HfZr2SiO8 (Pmm2, no. 25) by DFT-PBEsol => atomic volume 11 Å³ per atom
Ga4P2AsSb (P-42m, no. 111) by MACE-MPA-0+D3(BJ) (machine-learned potential) => atomic volume 23 Å³ per atom
VMo3Te2S6 (Pm, no. 6), uniaxially strained by -0.8% along [100] by DFT (LDA) => atomic volume 19 Å³ per atom
bismuth ruthenium iron oxide Bi2RuFeO6 (R3, no. 146), (0001) biaxial strain, ε = +2% by PET-OMat-S (machine-learned potential) => atomic volume 13 Å³ per atom
niobium tungsten selenide NbW3Se8 (Imm2, no. 44), (010) biaxial strain, ε = +2% by GFN1-xTB (tight binding) => atomic volume 19 Å³ per atom
Ti3MoSi2C6 (C2), +1% biaxial strain in the (001) plane by DFT-r2SCAN => atomic volume 12 Å³ per atom
intermetallic BaIn2 (P4/nmm, no. 129) by RPBE => atomic volume 37 Å³ per atom
wurtzite GaP by SCAN => atomic volume 20 Å³ per atom [measured: GaP (F-43m): volume = 20.24 Å³/atom (diffraction)]
wurtzite GaN (P63mc, no. 186), (11-20) biaxial strain, ε = -1.5% by DFT-PBE => atomic volume 12 Å³ per atom [measured: unstrained GaN (P63mc): volume = 11.52 Å³/atom (diffraction)]
NaInF4 (R-3m) by DFT (LDA) => atomic volume 12 Å³ per atom
intermetallic Pt2AuAg (P2/m, no. 10), (001) biaxial strain, ε = +1.5% by DFT-PBE => atomic volume 17 Å³ per atom
zirconium molybdenum tungsten nitride Zr3Mo2WN6 (P3m1, no. 156) by SevenNet-l3i5 (machine-learned potential) => atomic volume 11 Å³ per atom
ordered Cd0.5Hg0.5Se (P3m1, no. 156) by Stillinger-Weber (force field) => atomic volume 28 Å³ per atom
In3Al2NSb4 (R3m) by DFT-PBEsol => atomic volume 28 Å³ per atom
ordered Sn0.25Si0.75 (Pm, no. 6) by GFN1-xTB (tight binding) => atomic volume 24 Å³ per atom
MgPbSSe (R3m, no. 160), (11-20) biaxial strain, ε = -2.4% by PET-OMAD-S (machine-learned potential) => atomic volume 22 Å³ per atom
hafnium zirconium nitride HfZr2N3 (P-3m1, no. 164) by DFT-PBEsol => atomic volume 12 Å³ per atom
Ge2SiC (P-6m2, no. 187), under 4 GPa by DFT (LDA) => atomic volume 16 Å³ per atom
Mg2Zn2SiGeO8 (Imm2, no. 44) by DFT-PBEsol => atomic volume 10 Å³ per atom
SnGe4SiN8 (C2/m, no. 12), (010) biaxial strain, ε = +1.2% by PET-OMAD-S (machine-learned potential) => atomic volume 10 Å³ per atom
BaCaTi2O6 (P4/mmm) by DFT-r2SCAN => atomic volume 12 Å³ per atom
ruthenium cobalt nickel silicide RuCo3NiSi10 (Imm2, no. 44) by DFT-PBEsol => atomic volume 13 Å³ per atom
iron cobalt boride Fe3CoB4 (Imm2, no. 44), uniaxially strained by +0.5% along [100] by SCAN => atomic volume 8 Å³ per atom
intermetallic RhCuAl4 (Cmmm, no. 65), under 5 GPa by DFT-PBE => atomic volume 16 Å³ per atom